Calculated properties

Compound & Space group & System & Theory & Remark & Result & measured \\
\hline
TaPbSe2 & P-6m2 & (11-20) surface, 5.1 Å film & PBEsol & - & surface energy 0.97 J/m² & - \\
InGaBAs₃ & P3m1 & (11-20) surface plane, 5.9 Å film & r2SCAN & doubtful: it includes the strain energy of another functional's geometry & surface energy 0.48 J/m² & - \\
wurtzite AlP & - & - & PBEsol & - & calculated smallest direct gap 2.310 eV & AlP (F-43m): smallest direct gap = 3.6 eV (298 K) \\
GeSi₅N₈ & I-4 & boron on the silicon site (site 2 of 2), 1 in 10 & PBE & - & substitution energy 2.72 eV & - \\
Na2Mn2PAs & P4mm & Sb substituting for P, 1 in 4 & PBEsol & - & lattice constant a 3.788 Å; lattice constant c 7.380 Å; mean distance from the doped site to its 4 nearest neighbours 2.575 Å; change in volume per atom 4.777 % & - \\
B2 CoFe & - & - & LDA & - & magnetic moment 2.23 μB per atom & saturation moment per atom = 2.5 μB (ordered CsCl type, 298 K, atomically ordered, approximate value) \\
C & R-3m & two-dimensional (2D) nanosheet, 3 layers & LDA & doubtful & work function 4.51 eV & C (graphene, P63/mmc): work function = 4.6 eV (monolayer) \\
Au₂InGa₂ & P6₃/mmc & (0001) surface plane, 19.7 Å film & PBE & - & surface energy 0.65 J/m² & - \\
Ti₂CO₂ & I-4m2 & phosphorus on the carbon site, 1 in 5 & LDA & doubtful & net spin moment of the cell 0.000 μB; largest spin moment on one atom 0.000 μB & - \\
GaTe & - & two-dimensional (2D) nanosheet & HSE06 & - & calculated widest gap near the Fermi level 2.327 eV; calculated gap between filled and empty levels 2.327 eV & - \\
NbWMo₂Se₈ & Pmm2 & neutral vacant molybdenum site (site 1 of 2), 24-atom cell, from the pure elements & rev-vdW-DF2 & - & formation energy 5.07 eV & - \\
MgAl2O4 & Imma & neutral Mg vacancy, 28-atom cell & PBE & - & largest spin moment on one atom 0.366 μB & - \\